Task: estimate the PBEsol result for BaCdPt₂Ga in I4̄m2, #119 (remark: doubtful: it relaxed to a cell whose proportions differ from the given one's by over 8%; without LO-TO splitting).
Answer: highest zone-center phonon frequency 165 cm⁻¹

Q: What does PBEsol give for BeCd₄Se₅ in I4̄, #82 (remark: without LO-TO splitting)?
A: The highest zone-center phonon frequency is 452 cm⁻¹.

Q: What does r2SCAN give for K₂GeBr₄ in C2/m, #12 (remark: without LO-TO splitting)?
A: The highest zone-center phonon frequency is 149 cm⁻¹.

Task: estimate the PBEsol result for CaMg₆Sc in P6̄m2, #187 (remark: without LO-TO splitting).
Answer: highest zone-center phonon frequency 254 cm⁻¹

Task: estimate the HSE06 result for Zr5Zn in P-62m (remark: without LO-TO splitting).
Answer: highest zone-center phonon frequency 206 cm⁻¹

Q: What does r²SCAN+D3(BJ) give for VTe2 in R3m (remark: without LO-TO splitting)?
A: The highest zone-center phonon frequency is 296 cm⁻¹.

Q: What does GFN1-xTB (tight binding) give for Sn5Si2C in P3m1 (at 4 GPa) (remark: without LO-TO splitting)?
A: The highest zone-center phonon frequency is 800 cm⁻¹.

Q: What does PET-MAD-S 1.6 (machine-learned potential) give for Cu₄S₃O in I4̄2m, #121 (at 2.5 GPa) (remark: without LO-TO splitting)?
A: The highest zone-center phonon frequency is 419 cm⁻¹.

Task: estimate the MACE-MPA-0+D3(BJ) (machine-learned potential) result for As₂Se₃ in C2/m, #12 (-1.5% [010] uniaxial strain) (remark: without LO-TO splitting).
Answer: highest zone-center phonon frequency 244 cm⁻¹

Q: What does PBEsol give for W₆MoRh in Cmmm, #65 (remark: without LO-TO splitting)?
A: The highest zone-center phonon frequency is 242 cm⁻¹.

Q: What does r2SCAN give for Ni₄GaAlSn₂ in Pmmm, #47 (remark: without LO-TO splitting)?
A: The highest zone-center phonon frequency is 288 cm⁻¹.

Task: estimate the HSEsol result for V₂Fe in P3̄m1, #164 (at 2.5 GPa) (remark: without LO-TO splitting).
Answer: highest zone-center phonon frequency 340 cm⁻¹

Task: estimate the PET-OMat-S (machine-learned potential) result for Hg3SSe2 in P3m1 (at 4 GPa) (remark: without LO-TO splitting).
Answer: highest zone-center phonon frequency 279 cm⁻¹

Q: What does PBEsol give for Ba2CN2Br2 in C2/m (-1.5% biaxial strain in the (001) plane) (remark: without LO-TO splitting)?
A: The highest zone-center phonon frequency is 1990 cm⁻¹.

Q: What does PBEsol give for Mg₄ScAg in P4/mmm, #123 (remark: without LO-TO splitting)?
A: The highest zone-center phonon frequency is 249 cm⁻¹.

Q: What does PBEsol give for Ga₄Al₃PAs₆ in R3m, #160 (-3% [0001] uniaxial strain) (remark: without LO-TO splitting)?
A: The highest zone-center phonon frequency is 408 cm⁻¹.

As measured, MoP (P-6m2) has a highest zone-centre phonon of 409 cm⁻¹ (single crystal, Raman at room temperature).
Task: estimate the optB88-vdW result for MoP in P-6m2 (remark: without LO-TO splitting).
Answer: highest zone-center phonon frequency 392 cm⁻¹

Q: What does SevenNet-0 (machine-learned potential) give for Ba2InAuAs2 in P-6m2 (remark: without LO-TO splitting)?
A: The highest zone-center phonon frequency is 140 cm⁻¹.

Task: estimate the PBEsol result for Sc₂AgAl in P4/mmm, #123 (remark: without LO-TO splitting).
Answer: highest zone-center phonon frequency 280 cm⁻¹

Q: What does HSE06 give for CaLi in Pm3̄m, #221 (remark: without LO-TO splitting)?
A: The highest zone-center phonon frequency is 255 cm⁻¹.

Task: estimate the HSE06 result for Cs2MgH4 in I4/mmm (+1.6% uniaxial strain along [100], other dimensions held) (remark: without LO-TO splitting).
Answer: highest zone-center phonon frequency 1037 cm⁻¹

As measured, unstrained BaSbO3 (breathing-distorted cubic perovskite, Fm-3m) has a highest zone-centre phonon of 672 cm⁻¹ (powder, Raman scattering).
Q: What does HISS+SOC give for BaSbO₃ in R3̄, #148 ((112̄0)-plane biaxial strain: -1.5%) (remark: without LO-TO splitting)?
A: The highest zone-center phonon frequency is 708 cm⁻¹.

Experimentally, unstrained PdSe2 (orthorhombic puckered pentagonal layered, Pbca) has a highest zone-centre phonon of 271.5 cm⁻¹ (300 K, Raman).
Task: estimate the LDA result for 1T-PdSe2 in P-3m1 (+2% uniaxial strain along [0001], other dimensions held) (remark: without LO-TO splitting).
Answer: highest zone-center phonon frequency 229 cm⁻¹

Task: estimate the PBEsol result for BaCaMo₂N₂ in P4̄m2, #115 (remark: without LO-TO splitting).
Answer: highest zone-center phonon frequency 476 cm⁻¹

Q: What does PBEsol give for Mg₂ScPd₂ in C2/m, #12 (remark: without LO-TO splitting)?
A: The highest zone-center phonon frequency is 280 cm⁻¹.

Task: estimate the PET-MAD-S 1.6 (machine-learned potential) result for AlB2-type ZrB₂ (strained +4.5% in shear between [0001] and [11̄00]) (remark: without LO-TO splitting).
Answer: highest zone-center phonon frequency 702 cm⁻¹

Q: What does PET-OMAD-S (machine-learned potential) give for V₆PdSi in Pm3̄, #200 (remark: without LO-TO splitting)?
A: The highest zone-center phonon frequency is 339 cm⁻¹.

Task: estimate the PBEsol result for GdFe₂Si₂ in I4/mmm, #139 (remark: without LO-TO splitting).
Answer: highest zone-center phonon frequency 431 cm⁻¹

Q: What does r²SCAN+rVV10 give for SnB₂O₃H₂ in P31m, #157 (remark: without LO-TO splitting)?
A: The highest zone-center phonon frequency is 2291 cm⁻¹.

Q: What does PET-MAD-S 1.6 (machine-learned potential) give for RuIn₃ in P4₂/mnm, #136 (strained +2.4% in shear between [001] and [110]) (remark: without LO-TO splitting)?
A: The highest zone-center phonon frequency is 244 cm⁻¹.

Q: What does vdW-DF3-opt1 give for hexagonal close-packed Al (-0.8% [0001] uniaxial strain) (remark: without LO-TO splitting)?
A: The highest zone-center phonon frequency is 312 cm⁻¹.

Q: What does r2SCAN give for CaPdNiP2 in I-4m2 (+1.2% uniaxial strain along [001]) (remark: without LO-TO splitting)?
A: The highest zone-center phonon frequency is 387 cm⁻¹.